compound & space group & case & theory & remark & result & measured \\
\hline
tetragonal SnCuPF & P4/mmm & neutral tin on the copper site, 32-atom cell, from the pure elements & GGA-PBEsol & doubtful: it includes the strain energy of another functional's geometry & ΔEf -0.14 eV & - \\
3R-molybdenum diselenide & R3m & sulfur replacing selenium (site 2 of 2), 1 in 24 & r2SCAN+D3(BJ) & - & a-axis lattice constant 3.299 Å; cell parameter along the c axis 19.43 Å; average distance from the impurity site to the 3 nearest atoms 2.403 Å; relative variation of the volume per atom -0.433 % & - \\
MgZnSi2O6 & C2/c & - & GGA-PBEsol & doubtful: the cell and its end members may not have kept one structure & enthalpy of mixing ΔH_mix from the C2/c end members MgSiO3 and ZnSiO3 -13.68 meV per atom & - \\
HfGa2-type TiAl2 & - & silicon replacing aluminum (next to 6 Al and 6 Ti), 1 in 16 & DFT-LDA & - & a-axis lattice constant 3.884 Å; cell parameter along the c axis 23.91 Å; average distance from the impurity site to the 12 nearest atoms 2.779 Å; relative variation of the volume per atom -0.943 % & - \\
w-boron nitride(10-10) & P63mc & 6.6 Å film & PET-OMat-S (machine-learned potential) & - & surface energy γ -0.59 J/m^2 & - \\
monoclinic Sn2SSe3 & Pm & 2D sheet, 1 layer & PBE+D3(BJ) & doubtful & electron affinity 5.31 eV & - \\
monoclinic GeSi2O6 & C2 & - & AM05 & - & calculated widest band gap in the vicinity of the Fermi level 4.795 eV; calculated E_LUMO − E_HOMO 4.795 eV & - \\
monoclinic NiSeS & P21/c & - & PET-OMat-S (machine-learned potential) & - & arithmetic mean of the Voigt and Reuss shear moduli 37.11 GPa; VRH Young's modulus 97.53 GPa & - \\
hexagonal K3Cl2Br & P-6m2 & neutral vacancy on the potassium sublattice (next to 6 Cl), 24-atom cell & PBE0 & - & calculated widest band gap in the vicinity of the Fermi level 6.080 eV; calculated E_LUMO − E_HOMO 0.000 eV & - \\
hexagonal Ta5NbN6 & P-62m & - & GGA-PBEsol & - & V/N 11.2 Å3/atom & - \\
monoclinic Ba2LaSbO6 & C2/m & - & PBE+D3(BJ) & without LO-TO splitting & maximum zone-center phonon frequency (no LO-TO splitting) 680 cm^-1 & - \\
orthorhombic Mg2ZnO3(010) & Immm & 8.6 Å film & GGA-PBE & - & electron affinity 2.64 eV & - \\
orthorhombic CoNiGeSi(010) & Pmn21 & 15.8 Å film & PET-OMat-S (machine-learned potential) & - & surface energy γ 1.85 J/m^2 & - \\
monoclinic Ta2O5 (tantala) & C2/m & (001) surface plane, 6.9 Å film & GGA-PBEsol & - & surface energy γ 0.68 J/m^2 & - \\
GeSi3 & P2/m & - & GGA-PBE & - & calculated electronic band gap 0.25 eV & - \\
cubic V4GaS8(001) & F-43m & 4.9 Å film & GGA-PBEsol & doubtful: the gap is so narrow that the bands may be crossed or inverted & calculated electronic band gap 0.09 eV & bulk V4GaS8 (cubic lacunar spinel, F-43m): band gap = 0.26 eV (single crystal, 300 K, infrared reflectivity) \\